DFT results

Q: What does r2SCAN give for a (10-2)-oriented CrMn2SbO6 surface (#4)?
A: The adsorption energy of intact H2 (r²SCAN) is -0.28 eV.

Q: What does HSE06 give for NbGa24B7N32 (#1) (remark: the magnetic order is undecided)?
A: The net magnetic moment μ is 0.03 Bohr magnetons per atom.

Q: What does r2SCAN give for a (012)-oriented Ni3CoSi4 surface (#11) (no spin)?
A: The surface energy per unit area is 1.83 J/m2.

Q: What does r2SCAN give for H_i in Be3W2Si (#63)?
A: The binding energy E_b of one inserted H atom is -1.30 eV, the ΔV_rel(H_i) is 2.9 Å3 and the change in the cell's net magnetic moment due to a single hydrogen interstitial is 0.00 μ_B.

Task: estimate the r2SCAN result for CsBC7 (Pmmm).
Answer: net magnetic moment μ 0.00 Bohr magnetons per atom

Task: estimate the r2SCAN result for Rb2Ga2O7B2 (#14).
Answer: bulk modulus B_0 37 GPa

Task: estimate the HSEsol result for La3InO6 (R-3).
Answer: calculated E_gap 4.96 eV

Task: estimate the an optimally tuned hybrid with spin-orbit coupling result for Cs4Rb2MgV2PoO8 (P-3m1).
Answer: calculated E_gap 2.97 eV

Task: estimate the r2SCAN result for CuNa11C12O12N12 (#5).
Answer: net magnetic moment μ 0.00 Bohr magnetons per atom

Task: estimate the r2SCAN+rVV10 result for Be6Mg2Te3Se5 (#1).
Answer: ρ_calc 4.32 g/cc, energy above the lowest-energy combination of other phases 62 meV/atom and E_coh 3.84 eV per atom

Task: estimate the r2SCAN+rVV10 result for Sn15Cd7MoMg8BAs32 (#1).
Answer: net magnetic moment μ 0.00 Bohr magnetons per atom

Task: estimate the r2SCAN result for Sn4LaTe2 (#164).
Answer: net magnetic moment μ 0.00 Bohr magnetons per atom

Task: estimate the r2SCAN result for SnZnLiSbO6 (#34).
Answer: r2SCAN electronic dielectric constant 3.80

Task: estimate the r2SCAN+rVV10 result for Cu7Cs (#164).
Answer: ρ_calc 5.41 g/cc, energy above the lowest-energy combination of other phases 74 meV/atom, E_coh 3.64 eV per atom and DOS at the Fermi level 0.37 per eV per atom

Task: estimate the r2SCAN result for SnAl2MgN4 (#114).
Answer: E_coh 4.89 eV per atom

Task: estimate the r2SCAN result for BeGeO3 (#185).
Answer: volume 8.7 Å³/atom

Q: What does r2SCAN+U give for WLaBaNaO6 (#4)?
A: The E_form is -2.95 eV per atom.

Q: What does r2SCAN+rVV10 give for WPaBaN4 (#129)?
A: The net magnetic moment μ is 0.00 Bohr magnetons per atom.

Task: estimate the r2SCAN result for W2TeSe3 (#187).
Answer: r2SCAN electronic dielectric constant 12.77

Q: What does HSE06 give for Pt7HgBa16O24 (#2) (no spin)?
A: The E_form is -2.02 eV per atom.

Task: estimate the r2SCAN+U result for the (-111) surface of Mg4InV3P16O48 (P-1).
Answer: surface energy per unit area 0.78 J/m2

Task: estimate the HSE06 result for SnSi7 (#215).
Answer: calculated lowest direct bandgap 0.72 eV and calculated E_g (with SOC) 0.66 eV

Task: estimate the r2SCAN+rVV10 result for the (20-3) surface of Y4Mg4ON2Se5BrF (P-1).
Answer: IP 4.94 eV

Q: What does r2SCAN give for RuInSi2P5 (P1)?
A: The r2SCAN electronic dielectric constant is 15.30.

Q: What does r2SCAN give for Pd8Ti (#139) (remark: −0.23 eV on another face)?
A: The E_ads(O) from r2SCAN is 0.86 eV.

Q: What does r2SCAN give for MoTl4O5 (#198)?
A: The E_form is -1.34 eV per atom.

Task: estimate the HSE06 result for Ge3As2Te6 (#186).
Answer: calculated E_gap 0.42 eV

Q: What does r2SCAN+rVV10 give for v_Te[0] in CdBa2Te3 (#62)?
A: The M_tot(with vacancy) − M_tot(pristine) is 0.00 μ_B.

Q: What does r2SCAN+rVV10 give for VRb3Se3S (#62)?
A: The net magnetic moment μ is 0.00 Bohr magnetons per atom.

Q: What does r2SCAN give for Zr6ON6 (#160)?
A: The ρ_calc is 6.84 g/cc, the energy above the lowest-energy combination of other phases is 93 meV/atom, the E_coh is 7.09 eV per atom and the DOS at the Fermi level is 0.05 per eV per atom.

Experiment gives In2Se3 (R-3m) a volume of 27.85 Å³/atom (diffraction).
Q: What does r2SCAN+rVV10 give for indium(III) selenide (#164)?
A: The volume is 25.9 Å³/atom.

Q: What does band alignment in G0W0 (on r2SCAN's bands) give for the (110) surface of Sm3AlO6 (Cmc21) (remark: 4f levels left out)?
A: The G0W0 ionization potential of the most stable surface is 6.49 eV and the one-shot GW electron affinity at the most stable facet is -0.03 eV.